Simulation summary

Within GGA-PBEsol, the Hf-Au-Zn compound Hf4AuZn (C2/m, no. 12) is found to have a N(E) within ~0.2 eV of E_F of 0.557 states/eV per atom.
Within GGA-PBE, the (10-10) surface of VMoN2 (P-3m1) (9.6 Å film) is found to have a N(E) within ~0.2 eV of E_F of 0.490 states/eV per atom.
Within r2SCAN meta-GGA, a (11-20)-oriented surface of Ir-Pd compound IrPd (R-3m, no. 166) (film thickness 8.2 Å) is found to have a N(E) within ~0.2 eV of E_F of 1.349 states/eV per atom.
Within r2SCAN meta-GGA, a (100)-oriented surface of D022 VNi3 (film thickness 3.5 Å) is found to have a N(E) within ~0.2 eV of E_F of 1.426 states/eV per atom.
A (111)-oriented surface of fluorite-type cobalt disilicide (film thickness 12.4 Å) was studied in r2SCAN meta-GGA, where its N(E) within ~0.2 eV of E_F equals 0.491 states/eV per atom.
A (100)-oriented surface of Pd-Ni compound PdNi4 (C2/m, no. 12) (film thickness 10.8 Å) was studied in DFT-LDA, where its N(E) within ~0.2 eV of E_F equals 1.809 states/eV per atom, its spin polarization P close to the Fermi level equals -79.37 % and its largest local magnetic moment (spin contribution) equals 0.771 μ_B.
Within r2SCAN meta-GGA, the (10-10) surface of W2AlN (P63/mmc) (4.9 Å film) is found to have a N(E) within ~0.2 eV of E_F of 0.714 states/eV per atom.
ZrGe (Fm-3m) was studied in GGA-PBEsol, where its N(E) within ~0.2 eV of E_F equals 0.250 states/eV per atom and its ⟨v_F⟩ equals 4.684 10⁵ m/s.
Within r2SCAN meta-GGA, the Co-Pd compound CoPd (Pmmm, no. 47) is found to have a N(E) within ~0.2 eV of E_F of 0.794 states/eV per atom, a spin polarization P close to the Fermi level of -64.57 % and a largest local magnetic moment (spin contribution) of 2.121 μ_B. When Co0.5Pd0.5 (alloy, Fm-3m) is measured, the ordered moment is 1.97 μB (for Co, magnetic diffuse neutron scattering).
Within r2SCAN meta-GGA, a (110)-oriented surface of monoclinic cobalt monogermanide (film thickness 10.6 Å) is found to have a N(E) within ~0.2 eV of E_F of 0.678 states/eV per atom.
Within PW91, a (11-20)-oriented surface of LuScSbBi (R3m, no. 160) (film thickness 8.6 Å) is found to have a N(E) within ~0.2 eV of E_F of 0.282 states/eV per atom.
A (11-20)-oriented surface of Pt2Ni2GeSi (P3m1, no. 156) (film thickness 5.9 Å) was studied in GGA-PBEsol, where its N(E) within ~0.2 eV of E_F equals 0.685 states/eV per atom.
Within GGA-PBEsol, a (111)-oriented surface of CaF2-type nickel disilicide (film thickness 15.7 Å) is found to have a N(E) within ~0.2 eV of E_F of 0.328 states/eV per atom.
Within PBE+SOC, the (110) surface of B2 ScAg (Pm-3m) (12.0 Å film) is found to have a N(E) within ~0.2 eV of E_F of 0.959 states/eV per atom.
Within GGA-PBE, the (100) surface of LaNiBN (P4/nmm) (7.5 Å film) is found to have a N(E) within ~0.2 eV of E_F of 0.528 states/eV per atom.
YInN2 (yttrium indium nitride) (P4/mmm, no. 123) was studied in GGA-PBEsol (remark: doubtful), where its N(E) within ~0.2 eV of E_F equals 0.026 states/eV per atom.
Within GGA-PBEsol, a (10-10)-oriented surface of Co-Ni compound CoNi (R-3m, no. 166) (film thickness 4.2 Å) is found to have a N(E) within ~0.2 eV of E_F of 1.406 states/eV per atom, a spin polarization P close to the Fermi level of -77.69 % and a largest local magnetic moment (spin contribution) of 1.833 μ_B.
NbMoB4 (P6/mmm) was studied in GGA-PBE, where its N(E) within ~0.2 eV of E_F equals 0.395 states/eV per atom.
Within GGA-PBEsol, the (110) surface of VMn (Pm-3m) (4.1 Å film) (remark: doubtful) is found to have a N(E) within ~0.2 eV of E_F of 1.400 states/eV per atom.
A (110)-oriented surface of Ru-Rh-Al compound RuRhAl2 (P4/mmm, no. 123) (film thickness 10.5 Å) was studied in r2SCAN meta-GGA (remark: doubtful), where its N(E) within ~0.2 eV of E_F equals 0.528 states/eV per atom.
A (0001)-oriented surface of 4H-gold (film thickness 7.2 Å) was studied in GGA-PBEsol (remark: doubtful), where its N(E) within ~0.2 eV of E_F equals 0.315 states/eV per atom.
A (001)-oriented surface of face-centered cubic titanium (film thickness 6.1 Å) was studied in revPBE, where its N(E) within ~0.2 eV of E_F equals 2.355 states/eV per atom.
Within r2SCAN meta-GGA, a (10-10)-oriented surface of Fe2P-type Pt2Ge (film thickness 11.8 Å) is found to have a N(E) within ~0.2 eV of E_F of 0.299 states/eV per atom.
PdTa2S5Se (Cm, no. 8) was studied in rVV10 (remark: doubtful: the k-mesh, or the interpolation on it, may be too coarse), where its N(E) within ~0.2 eV of E_F equals 0.144 states/eV per atom.
The (100) surface of TiMoSi2 (Pmn21) (5.9 Å film) was studied in r2SCAN meta-GGA, where its N(E) within ~0.2 eV of E_F equals 0.713 states/eV per atom.
A (100)-oriented surface of Ta-Nb-Al compound Ta2NbAl9 (C2/m, no. 12) (film thickness 6.8 Å) was studied in GGA-PBE, where its N(E) within ~0.2 eV of E_F equals 0.453 states/eV per atom.
Within DFT-LDA, the (11-20) surface of Co2Pd (P-3m1) (5.3 Å film) is found to have a N(E) within ~0.2 eV of E_F of 1.135 states/eV per atom, a spin polarization P close to the Fermi level of -77.21 % and a largest local magnetic moment (spin contribution) of 1.916 μ_B.
orthorhombic nickel monosilicide (Pnma, no. 62) was studied in GGA-PBEsol, where its N(E) within ~0.2 eV of E_F equals 0.285 states/eV per atom.
Within GGA-PBE, a (100)-oriented surface of SnSi4CGe4 (Imm2, no. 44) (film thickness 5.7 Å) is found to have a N(E) within ~0.2 eV of E_F of 0.333 states/eV per atom.
A freestanding sheet of iron(II) sulfide (P4/nmm, no. 129) (N = 5 layers) was studied in PBE+D3(BJ) (remark: doubtful), where its N(E) within ~0.2 eV of E_F equals 0.515 states/eV per atom.
Within MS2, a freestanding sheet of ReWS4 (rhenium tungsten sulfide) (Pm, no. 6) (1-layer) is found to have a N(E) within ~0.2 eV of E_F of 0.477 states/eV per atom.
A freestanding sheet of MnOF (Pnma, no. 62) (1-layer) was studied in rev-vdW-DF2, where its N(E) within ~0.2 eV of E_F equals 0.242 states/eV per atom, its spin polarization P close to the Fermi level equals 100 % and its largest local magnetic moment (spin contribution) equals 3.697 μ_B.